Computed values

Compound & Space group & Case & Theory & Result & expt. \\
\hline
orthorhombic WCrB₈ & Pmn2₁ & at 4 GPa & DFT (r2SCAN) & length of lattice vector a 2.908 angstrom; unit-cell parameter b 11.20 angstrom; c lattice constant 4.835 angstrom; mass per unit volume 6.798 g/cm3; ⟨dNN⟩ 1.826 angstrom; shortest center-to-vertex distance in the B coordination polyhedron 1.711 angstrom & - \\
tetragonal Sn₅Ge₃O₈ & P4mm & P4mm order with 50% unlike pairs & r2SCAN+rVV10 & length of lattice vector a 3.709 angstrom; c lattice constant 18.40 angstrom; mass per unit volume 6.163 g/cm3; ⟨dNN⟩ 2.139 angstrom & - \\
La2Ni2O5 & C2/c & - & DFT (r2SCAN) & length of lattice vector a 7.822 angstrom; unit-cell parameter b 7.771 angstrom; c lattice constant 7.491 angstrom; mass per unit volume 6.952 g/cm3; ⟨dNN⟩ 1.995 angstrom; β angle of the conventional unit cell 94.35 ° & - \\
monoclinic YO₂ & C2/m & - & DFT (r2SCAN) & length of lattice vector a 6.721 angstrom; unit-cell parameter b 3.745 angstrom; c lattice constant 6.186 angstrom; mass per unit volume 5.193 g/cm3; ⟨dNN⟩ 1.992 angstrom; β angle of the conventional unit cell 96.66 ° & - \\
hexagonal AuCaAs & P6̄m2 & -1.2% uniaxial strain along [1-100] & DFT (r2SCAN) & length of lattice vector a 4.330 angstrom; c lattice constant 4.154 angstrom; mass per unit volume 7.606 g/cm3; ⟨dNN⟩ 2.750 angstrom; shortest center-to-vertex distance in the Au coordination polyhedron 2.511 angstrom; longest Au–X distance (X = first-shell neighbor) 2.514 angstrom & - \\
Sr2MgTe3 & P-3m1 & P3m1 order with 33% unlike pairs & hybrid DFT (HSE06) & length of lattice vector a 4.544 angstrom; c lattice constant 11.21 angstrom; mass per unit volume 4.825 g/cm3; ⟨dNN⟩ 3.178 angstrom & - \\
orthorhombic Ge₃Si₃C₂ & Pmm2 & -3.6% uniaxial strain along [001] & DFT (r2SCAN) & length of lattice vector a 3.557 angstrom; unit-cell parameter b 3.602 angstrom; c lattice constant 9.739 angstrom; mass per unit volume 4.340 g/cm3; ⟨dNN⟩ 2.127 angstrom; shortest center-to-vertex distance in the Si coordination polyhedron 2.018 angstrom & - \\
AlAgF6 & R-3 & - & DFT (r2SCAN) & length of lattice vector a 4.900 angstrom; c lattice constant 13.53 angstrom; mass per unit volume 4.405 g/cm3; ⟨dNN⟩ 1.842 angstrom; shortest center-to-vertex distance in the F coordination polyhedron 1.807 angstrom; longest F–X distance (X = first-shell neighbor) 1.807 angstrom & - \\
orthorhombic Al₃Co₄Ge & Pmmm & -2% uniaxial strain along [001] & DFT-PBEsol & length of lattice vector a 2.951 angstrom; unit-cell parameter b 3.924 angstrom; c lattice constant 7.827 angstrom; mass per unit volume 7.133 g/cm3; ⟨dNN⟩ 2.427 angstrom; shortest center-to-vertex distance in the Al coordination polyhedron 2.426 angstrom & - \\
MnPd2In & Fm-3m & - & DFT-PBEsol & length of lattice vector a 6.308 angstrom; mass per unit volume 10.13 g/cm3; ⟨dNN⟩ 2.731 angstrom; shortest center-to-vertex distance in the In coordination polyhedron 2.731 angstrom; longest In–X distance (X = first-shell neighbor) 2.731 angstrom & a = 6.373 Å (L2_1) \\
orthorhombic Ga₂AlNi₃Gd₃ & Amm2 & - & DFT-PBEsol & length of lattice vector a 3.867 angstrom; unit-cell parameter b 11.91 angstrom; c lattice constant 6.850 angstrom; mass per unit volume 8.570 g/cm3; ⟨dNN⟩ 2.654 angstrom & - \\
Ti2TaCu6 & P6/mmm & - & DFT (r2SCAN) & length of lattice vector a 7.323 angstrom; c lattice constant 2.561 angstrom; mass per unit volume 9.186 g/cm3; ⟨dNN⟩ 2.467 angstrom & - \\
gamma-lithium orthophosphate & - & +3% biaxial strain in the (010) plane & DFT (r2SCAN) & length of lattice vector a 10.76 angstrom; unit-cell parameter b 5.948 angstrom; c lattice constant 5.053 angstrom; mass per unit volume 2.379 g/cm3; ⟨dNN⟩ 1.698 angstrom; shortest center-to-vertex distance in the O coordination polyhedron 1.545 angstrom & Li3PO4 (Pnma): a = 10.483, b = 6.129, c = 4.926 Å (diffraction, on the paper's own axes); unstrained Li3PO4 (orthorhombic (S1_2), Pnma): density = 2.45 g/cm³ \\
BaLaFeBiO6 & Cm & - & DFT (r2SCAN) & length of lattice vector a 10.06 angstrom; unit-cell parameter b 5.871 angstrom; c lattice constant 5.891 angstrom; mass per unit volume 7.417 g/cm3; ⟨dNN⟩ 2.130 angstrom; β angle of the conventional unit cell 125.0 ° & - \\
orthorhombic ZnHg₄Se₄Te & Imm2 & +2% biaxial strain in the (001) plane & DFT (r2SCAN) & length of lattice vector a 4.432 angstrom; unit-cell parameter b 4.458 angstrom; c lattice constant 30.04 angstrom; mass per unit volume 7.337 g/cm3; ⟨dNN⟩ 2.655 angstrom; shortest center-to-vertex distance in the Hg coordination polyhedron 2.687 angstrom & - \\
trigonal AlIn₅P₄As₂ & P3m1 & +1% biaxial strain in the (11-20) plane & hybrid DFT (HSE06) & length of lattice vector a 4.193 angstrom; c lattice constant 20.66 angstrom; mass per unit volume 4.655 g/cm3; ⟨dNN⟩ 2.535 angstrom; shortest center-to-vertex distance in the In coordination polyhedron 2.560 angstrom; longest In–X distance (X = first-shell neighbor) 2.650 angstrom & - \\
rhombohedral GaNi₂BiO₆ & R3 & - & hybrid DFT (HSE06) & length of lattice vector a 5.134 angstrom; c lattice constant 13.97 angstrom; mass per unit volume 7.686 g/cm3; ⟨dNN⟩ 1.942 angstrom; shortest center-to-vertex distance in the Ni coordination polyhedron 1.850 angstrom; longest Ni–X distance (X = first-shell neighbor) 2.178 angstrom & - \\
CsLiZrF6 & P312 & - & hybrid DFT (HSE06) & length of lattice vector a 5.505 angstrom; c lattice constant 6.515 angstrom; mass per unit volume 3.350 g/cm3; ⟨dNN⟩ 2.133 angstrom & - \\
orthorhombic AlCuAgNi & Pmmm & +3% biaxial strain in the (001) plane & DFT (r2SCAN) & length of lattice vector a 3.623 angstrom; unit-cell parameter b 3.896 angstrom; c lattice constant 3.810 angstrom; mass per unit volume 7.938 g/cm3; ⟨dNN⟩ 2.629 angstrom; shortest center-to-vertex distance in the Ni coordination polyhedron 2.629 angstrom & - \\
triclinic Sn₃Ga₂In₂ & P1̄ & - & DFT-PBEsol & length of lattice vector a 4.149 angstrom; unit-cell parameter b 6.818 angstrom; c lattice constant 7.177 angstrom; mass per unit volume 6.935 g/cm3; ⟨dNN⟩ 2.910 angstrom & - \\
tetragonal elemental sulfur (S) & I4/mmm & at 1 GPa & r2SCAN+D3(BJ) & length of lattice vector a 3.022 angstrom; c lattice constant 9.314 angstrom; mass per unit volume 2.503 g/cm3; ⟨dNN⟩ 1.877 angstrom; shortest center-to-vertex distance in the S coordination polyhedron 1.877 angstrom; longest S–X distance (X = first-shell neighbor) 1.877 angstrom & S (octahedral (orthorhombic), Fddd) at ambient pressure: density = 2.07 g/cm³ (273 K) \\
tetragonal CoIrLaSi₂ & I4̄m2 & - & DFT (r2SCAN) & length of lattice vector a 4.039 angstrom; c lattice constant 10.37 angstrom; mass per unit volume 8.761 g/cm3; ⟨dNN⟩ 2.520 angstrom & - \\
Fe4Pt3Mn & Pmmm & - & DFT-PBEsol & length of lattice vector a 3.666 angstrom; unit-cell parameter b 3.776 angstrom; c lattice constant 7.597 angstrom; mass per unit volume 13.63 g/cm3; ⟨dNN⟩ 2.616 angstrom & - \\
MgZn2 & C2/c & +0.5% biaxial strain in the (001) plane & DFT (r2SCAN) & length of lattice vector a 8.517 angstrom; unit-cell parameter b 4.767 angstrom; c lattice constant 5.758 angstrom; mass per unit volume 5.247 g/cm3; ⟨dNN⟩ 2.723 angstrom; shortest center-to-vertex distance in the Zn coordination polyhedron 2.689 angstrom & unstrained MgZn2 (η', distorted Ni2In (B8_2) type, P21/m): density = 4.34 g/cm³ (density from lattice constants, precipitate in Al-Zn-Mg alloy, electron diffraction) \\
tetragonal Cu₂Zr₂GeSiSb₂ & P4̄m2 & - & DFT (r2SCAN) & length of lattice vector a 3.836 angstrom; c lattice constant 10.08 angstrom; mass per unit volume 7.318 g/cm3; ⟨dNN⟩ 2.715 angstrom & - \\
tetragonal PbSiGe₆ & I4̄ & - & DFT (r2SCAN) & length of lattice vector a 5.795 angstrom; c lattice constant 11.59 angstrom; mass per unit volume 5.727 g/cm3; ⟨dNN⟩ 2.473 angstrom; shortest center-to-vertex distance in the Ge coordination polyhedron 2.433 angstrom; longest Ge–X distance (X = first-shell neighbor) 2.673 angstrom & - \\
rutile MoO2 & P42/mnm & - & DFT (r2SCAN) & length of lattice vector a 4.635 angstrom; c lattice constant 3.188 angstrom; mass per unit volume 6.204 g/cm3; ⟨dNN⟩ 1.998 angstrom; shortest center-to-vertex distance in the Mo coordination polyhedron 1.998 angstrom; longest Mo–X distance (X = first-shell neighbor) 2.044 angstrom & a = 4.847, c = 2.814 Å (diffraction); MoO2 (monoclinic, P21/c): density = 6.44 g/cm³ \\
BaMn2Ge2 & I4/mmm & +1% biaxial strain in the (001) plane & DFT-PBEsol & length of lattice vector a 4.069 angstrom; c lattice constant 12.26 angstrom; mass per unit volume 6.425 g/cm3; ⟨dNN⟩ 2.598 angstrom; shortest center-to-vertex distance in the Ge coordination polyhedron 2.400 angstrom; longest Ge–X distance (X = first-shell neighbor) 2.400 angstrom & unstrained BaMn2Ge2 (I4/mmm): a = 4.473, c = 10.98 Å (270 K, neutron powder diffraction) \\
orthorhombic AlTi₂ & Cmcm & - & DFT-PBEsol & length of lattice vector a 2.945 angstrom; unit-cell parameter b 14.26 angstrom; c lattice constant 4.612 angstrom; mass per unit volume 4.208 g/cm3; ⟨dNN⟩ 2.759 angstrom & - \\
orthorhombic oxalonitrile (C₂N₂) & Pbca & -2% biaxial strain in the (001) plane & HSE06+D3 & length of lattice vector a 6.020 angstrom; unit-cell parameter b 7.026 angstrom; c lattice constant 6.479 angstrom; mass per unit volume 1.261 g/cm3; ⟨dNN⟩ 1.153 angstrom; shortest center-to-vertex distance in the N coordination polyhedron 1.153 angstrom & - \\
orthorhombic RhFe₃Hf₄ & Pmmm & - & DFT-PBEsol & length of lattice vector a 3.138 angstrom; unit-cell parameter b 4.437 angstrom; c lattice constant 8.810 angstrom; mass per unit volume 13.33 g/cm3; ⟨dNN⟩ 2.681 angstrom & - \\
HfCuPb & Pnma & - & DFT (r2SCAN) & length of lattice vector a 6.868 angstrom; unit-cell parameter b 4.000 angstrom; c lattice constant 8.451 angstrom; mass per unit volume 12.85 g/cm3; ⟨dNN⟩ 2.685 angstrom; shortest center-to-vertex distance in the Hf coordination polyhedron 2.795 angstrom & - \\